DFT results

| Formula | Symmetry | System | Method | Calculated band gap [eV] | observed |
|---|---|---|---|---|---|
| WSi2N4 | R3m | - | evGW0 | 2.82 | - |
| Cd2ZnGaSbTe3 | Pmn2_1 | start: r²SCAN | GW (G₀W₀@r2SCAN) | 1.45 | - |
| Sr8Zn4Ta3SbO20F4 | P1 | - | HSE | 4.90 | - |
| Ba2CdTe3 | Pnma | - | HSE | 2.16 | - |
| Fe3Pd | P4/nmm | - | r²SCAN | 0.00 | - |
| CsInSe2 | P2/m | no spin | r2SCAN+rVV10 | 1.19 | CsInSe2 (phase not stated): band gap 2.81 eV |
| Sc3Hf9AsTe23 | P31m | - | r²SCAN | 0.00 | - |
| Ag8CuMg15Ga7SnS32 | P1 | - | r2SCANh | 1.89 | - |
| NaSnP | P6_3mc | - | HSE | 1.06 | band gap 0.95 eV (powder, diffuse reflectance) |
| Ti8Nb3SbO26 | P1 | - | r²SCAN | 2.49 | - |
| vysotskite (palladium sulfide) | - | - | HSE | 0.88 | band gap 1.6 eV (approximate, n-type) |
| Ni2SnBr6 | P-31c | - | HSE | 2.53 | - |